Computed values

* Hg6SeTe5 (space group P3m1, No. 156): DFT (PBEsol) density ρ 7.860 g/cm^3, mean NN distance 2.784 angstrom, lattice constant a 4.567 angstrom, unit cell dimension c 22.46 angstrom, Hg-site bond length averaged over the 4 nearest neighbours 2.802 angstrom
* baddeleyite (zirconia): rigid-ion Morse (force field) average volume per atom 11.8 A^3/atom [observed: volume = 11.73 Å³/atom (298 K, diffraction)]